First-principles data

With PET-MAD-S 1.6 (machine-learned potential), we obtain for ordered Cd0.5Hg0.5S (Pmn2_1) (using the CdHgSe2 cell parameters) a shear modulus (Hill average) of 18.24 GPa, a Young's modulus (Hill average) of 45.20 GPa, a Poisson's ratio (Hill average) of 0.239, a longitudinal speed of sound in a polycrystal of 3.157 km/s, a transverse speed of sound in a polycrystal of 1.849 km/s and an elastic Debye temperature of 197.9 K.
With PBEsol, we obtain for PdNiAuZn (F-43m) a density of states within about 0.4 eV of the Fermi level of 0.668 states/eV per atom.
Calculations on AuPb4 (Ccce) ([100]–[001] shear strain: +5.4%) with r2SCAN yield a density of states within about 0.2 eV of the Fermi level of 0.466 states/eV per atom.
With PET-MAD-S 1.6 (machine-learned potential), we obtain for LaCuOSe (P4/nmm) (+2% biaxial strain in the (001) plane) a volume of 18 Å³/atom. Measurements on unstrained LaCuOSe (P4/nmm) find a volume of 18.19 Å³/atom (diffraction).
Calculations on Sr2ZrRuO6 (P4/mbm) with MS2 (remark: doubtful: it includes the strain energy of another functional's geometry) yield a formation energy of -2.7 eV/atom.
Calculations on arsenopyrite-type cobalt diantimonide (+2.4% strain applied along the [100] axis) with PBEsol yield a volume of 20 Å³/atom.
Calculations on ScInGa2O6 (R3) with PBE yield a lattice constant a of 5.277 Å, a lattice constant c of 14.11 Å, a density of 5.786 g/cm³, a mean distance to the nearest neighbour of 2.027 Å, a shortest distance from In to its first shell of neighbours of 2.115 Å and a longest distance from In to its first shell of neighbours of 2.305 Å.
With PBE, we obtain for C (Fd-3m) a volume of 6 Å³/atom. In experiments on C (Fd-3m), the volume is 5.67 Å³/atom (323 K, diffraction).
With PBE, we obtain for InAlAsP (Pm) a density of 4.145 g/cm³, a mean distance to the nearest neighbour of 2.463 Å, a lattice constant a of 5.829 Å, a lattice constant b of 4.122 Å, a lattice constant c of 8.261 Å and a β of the conventional cell of 90.03 °.
With AM05, we obtain for CrB-type ThPt a density of states within about 0.2 eV of the Fermi level of 0.688 states/eV per atom and a mean Fermi velocity of 5.119 10⁵ m/s.
Calculations on a sheet of ZrSnS4 (-1% uniaxial strain in its plane, at right angles to a shortest lattice vector) with PBE yield a calculated smallest direct gap of 0.878 eV.
With RPBE, we obtain for inverse perovskite Ba3PbO (Pm-3m) (-1.6% biaxial strain in the (001) plane) an energy relative to the unstrained cell of 3.672 meV/atom and a mean in-plane stress, positive in tension of -1.086 GPa.
Calculations on Li6ZnO4 (P4_2/nmc) (under biaxial strain of +0.5% in the (001) plane) with PBE yield an energy relative to the unstrained cell of 0.153 meV/atom and a mean in-plane stress, positive in tension of 0.985 GPa.
Calculations on 1T-stannic selenide (under biaxial strain of -1% in the (0001) plane) with LDA+SOC yield a calculated band gap of 0.2 eV. Measurements on unstrained SnSe2 (CdI2 type, P-3m1) find a band gap of 0.97 eV (single crystal, 300 K, indirect, forbidden transitions, optical absorption edge).
Calculations on ordered Zr0.5Ti0.5Ge (R-3m) (+0.8% strain applied along the [0001] axis) with revTPSS yield a calculated band gap of 0.0 eV.
With PBE, we obtain for La2Pd2Pb (P4/mbm) (remark: doubtful: it includes the strain energy of another functional's geometry) a formation energy of -0.8 eV/atom.